DFT results

Q: What does WC give for SnSiO$_4$ [Cmmm, orthorhombic] (+1% strain applied along the [001] axis)?
A: The computed bandgap is 2.09 eV.

Q: What does HSE06 give for BeTe [P4$_2$/mnm, tetragonal] (-2% strain applied along the [110] axis)?
A: The computed bandgap is 2.52 eV.
Experiment gives unstrained BeTe (F-43m) a band gap of 2.8 eV (indirect).

Q: What does PBEsol give for BaSr$_2$Tl$_3$S$_3$Cl$_3$ [Cm, monoclinic] (biaxially strained by +2% in the (001) plane)?
A: The computed bandgap is 2.42 eV.

Q: What does LDA (VWN) give for WAl5 [R32] (+3.6% uniaxial strain along [1-100])?
A: The computed bandgap is 0.00 eV.

Q: What does QSGW give for LaTeI [P4/nmm]?
A: The computed bandgap is 1.61 eV.

Task: estimate the PBEsol+D3(BJ) result for Rb$_2$Na$_2$STe [P4mm, tetragonal].
Answer: computed bandgap 2.08 eV

Task: estimate the TASK result for In$_2$AlGaP$_3$As [Cm, monoclinic] (+1% biaxial (010) strain at constant perpendicular cell length).
Answer: computed bandgap 1.82 eV

Q: What does DD-r²SCANH give for Ba2HFI2 [P-4m2] (-0.8% uniaxial strain along [110])?
A: The computed bandgap is 5.59 eV.

Task: estimate the HSE06 result for Al4CoNi [P2/m].
Answer: computed bandgap 0.00 eV

Q: What does PBEsol give for SrYAuSeTe$_2$ [Cmcm, orthorhombic]?
A: The computed bandgap is 0.60 eV.

Q: What does HSE06 give for CdCN$_2$ [I$\bar{4}$m2, tetragonal]?
A: The computed bandgap is 3.23 eV.

Q: What does HSE06 give for TaMo$_5$ [P2/m, monoclinic] (+2% strain applied along the [100] axis)?
A: The computed bandgap is 0.00 eV.

Task: estimate the rVV10 result for ZnSb2S [R3m].
Answer: computed bandgap 0.24 eV

Q: What does r²SCAN+D3(BJ) give for K2TlVSe4 [I-42m] (at 0.5 GPa)?
A: The computed bandgap is 1.47 eV.

Task: estimate the r2SCAN result for Ba$_3$Hf$_2$TiO$_9$ [P$\bar{3}$m1, trigonal].
Answer: computed bandgap 3.11 eV

Task: estimate the HSE06 result for BaAl$_2$S$_4$ [I422, tetragonal].
Answer: computed bandgap 4.93 eV
In experiments on BaAl2S4 (cubic, Pa-3), the band gap is 4.1 eV.

Q: What does HSE06 give for RuGa$_2$ [Fddd, orthorhombic] (+2.25% biaxial (001) strain at constant perpendicular cell length)?
A: The computed bandgap is 0.62 eV.
Measurements on unstrained RuGa2 (Fddd) find a band gap of 0.42 eV.

Task: estimate the HSE06 result for MnInGaTe$_4$ [I$\bar{4}$, tetragonal] (using the MgInGaTe$_4$ cell parameters).
Answer: computed bandgap 1.67 eV

Q: What does AM05 give for MoP$_2$ [C2/m, monoclinic] (biaxially strained by -1.5% in the (001) plane)?
A: The computed bandgap is 0.00 eV.
Measurements on unstrained MoP2 (orthorhombic Cmc21) find a band gap of 0 eV (metallic, no gap).

Task: estimate the HISS+SOC result for CdZnSSe [P$\bar{6}$m2, hexagonal].
Answer: computed bandgap 1.39 eV
Experimentally, Cd0.5Zn0.5S0.5Se0.5 (wurtzite, P63mc) has a band gap of 2.43 eV (film, 300 K, optical transmission).

Task: estimate the HSE06 result for Sc$_2$AlN$_3$ [Immm, orthorhombic] (at 6 GPa).
Answer: computed bandgap 1.52 eV

Q: What does WC give for BaO$_2$ [Fm$\bar{3}$m, cubic] (remark: doubtful: a missing or small moment may come from starting with too little spin, or none)?
A: The computed bandgap is 0.00 eV.

Q: What does PBEsol give for BaSr$_2$Zn [P4mm, tetragonal]?
A: The computed bandgap is 0.00 eV.

Task: estimate the HSE06 result for KCs$_2$F$_3$ [I4/mmm, tetragonal].
Answer: computed bandgap 4.52 eV

Q: What does vdW-DF-C09 give for LiLaS$_2$ [R3m, rhombohedral]?
A: The computed bandgap is 1.94 eV.

Q: What does HSE06 give for Ta5W [P4/mmm]?
A: The computed bandgap is 0.00 eV.

Q: What does r2SCAN give for CuNb$_3$O$_8$ [C2/c, monoclinic]?
A: The computed bandgap is 0.57 eV.
As measured, CuNb3O8 (P21/c) has a band gap of 1.27 eV (powder, optical absorption edge).

Q: What does PBEsol give for KAcPb$_2$Se$_4$ [I4/mmm, tetragonal]?
A: The computed bandgap is 0.94 eV.

Task: estimate the PBEsol result for K2LaBiTe4 [P2/m].
Answer: computed bandgap 1.43 eV

Q: What does r2SCAN give for Cu$_2$CdGeTe$_2$Se$_2$ [C2, monoclinic]?
A: The computed bandgap is 0.16 eV.

Task: estimate the LC-ωPBE result for Ga$_2$AlN$_3$ [I$\bar{4}$m2, tetragonal].
Answer: computed bandgap 9.30 eV
When Ga2AlN3 (alloy, P63mc) is measured, the band gap is 4.09 eV (film, photoluminescence peak).

Task: estimate the HSE06 result for BaAuCu [P-6m2].
Answer: computed bandgap 0.00 eV